DFT results

SnGe (Cmc21) by r²SCAN => formation enthalpy 0.4 eV atom⁻¹
Cd3HgSb4AsP3 (Cm, No. 8) by SOGGA => formation enthalpy 0.1 eV atom⁻¹
Re3SnGe2 (P6/mmm) by r²SCAN => formation enthalpy 0.4 eV atom⁻¹
ZrPd2Zn (I4/mmm) by r²SCAN+SOC => formation enthalpy -0.7 eV atom⁻¹
In2Al2AsP3 (P3m1) by PET-MAD-S 1.6+D3(BJ) (machine-learned potential) => formation enthalpy -0.5 eV atom⁻¹
Li2BaSbP (I4mm) by GGA-PBEsol => formation enthalpy -0.8 eV atom⁻¹
Cs3KAg2As2 (Pm, No. 6) by GGA-PBEsol => formation enthalpy -0.4 eV atom⁻¹
Sr2Si3Al (P-6m2, No. 187) by r²SCAN-L => formation enthalpy -0.4 eV atom⁻¹
B2 IrAl (Pm-3m, No. 221) by MACE-MPA-0 (machine-learned potential) => formation enthalpy -1.0 eV atom⁻¹; vs experiment: formation enthalpy -185 kJ/mol (give or take 0.018, by direct synthesis calorimetry)
Ag6InSb (P-6m2, No. 187) by GGA-PBEsol => formation enthalpy 0.0 eV atom⁻¹
dihafnium sulfide (P-3m1, No. 164) by HSE (remark: doubtful: it includes the strain energy of another functional's geometry) => formation enthalpy -1.1 eV atom⁻¹
Cd2Be4S3Se3 (P3m1) by vdW-DF3-opt2 => formation enthalpy -0.8 eV atom⁻¹
TaTi3C2 (Pm, No. 6) by r²SCAN+SOC => formation enthalpy -0.7 eV atom⁻¹
MgMnCo2 (P4/mmm, No. 123) by TM => formation enthalpy 0.1 eV atom⁻¹
PbCrF6 (R-3m, No. 166) by r²SCAN => formation enthalpy -2.7 eV atom⁻¹
Cu6SnWSe7S (R3m, No. 160) by r²SCAN+SOC => formation enthalpy -0.4 eV atom⁻¹
CdGe2Br6 (C2/m, No. 12) by r²SCAN+rVV10 => formation enthalpy -0.9 eV atom⁻¹
Nb3Cu2AuZn6 (Cmmm, No. 65) by r²SCAN => formation enthalpy -0.1 eV atom⁻¹
ordered In0.8Al0.2Sb (R3m, No. 160) by MACE-MPA-0 (machine-learned potential) => formation enthalpy -0.1 eV atom⁻¹
NbVN2 (Pmm2, No. 25), 1/1 superlattice by rMS-RPBEl => formation enthalpy -1.0 eV atom⁻¹
CaAlAsO (P6_3mc, No. 186) by r²SCAN => formation enthalpy -2.1 eV atom⁻¹
Ta4GaAlC2 (P-6m2, No. 187) by HSE (remark: doubtful: it includes the strain energy of another functional's geometry) => formation enthalpy -0.7 eV atom⁻¹
WRe3S6Te2 (P3m1, No. 156) by r²SCAN (remark: doubtful: it includes the strain energy of another functional's geometry) => formation enthalpy -0.3 eV atom⁻¹
Mo3Co2Ni (P-6m2, No. 187) by SevenNet-0 (machine-learned potential) => formation enthalpy 0.1 eV atom⁻¹
Mn2Co3In (Cmmm, No. 65) by GGA-PBEsol => formation enthalpy 0.1 eV atom⁻¹
MgCd3S2TeSe (Cm, No. 8) by LDA (remark: doubtful: it includes the strain energy of another functional's geometry) => formation enthalpy -0.7 eV atom⁻¹
TaZrWSi6 (Fmm2, No. 42) by GGA-PBEsol => formation enthalpy -0.5 eV atom⁻¹
NbRh3In2 (P4/mmm, No. 123) by GGA-PBEsol => formation enthalpy -0.4 eV atom⁻¹
Al6P2As3Sb (P-4m2, No. 115) by r²SCAN+D3(BJ)-ATM+SOC => formation enthalpy -0.6 eV atom⁻¹
AgHgBiF6 (P3, No. 143) by GGA-PBEsol => formation enthalpy -1.8 eV atom⁻¹
Heusler TaCo2Al by MACE-MPA-0 (machine-learned potential) => formation enthalpy -0.5 eV atom⁻¹
delta′-Ti2N (I41/amd) by SevenNet-0 (machine-learned potential) => formation enthalpy -1.4 eV atom⁻¹; vs experiment: Ti2N (P42/mnm): formation enthalpy -397.4 kJ/mol, or -1.373 eV/atom (handbook value quoted as experimental)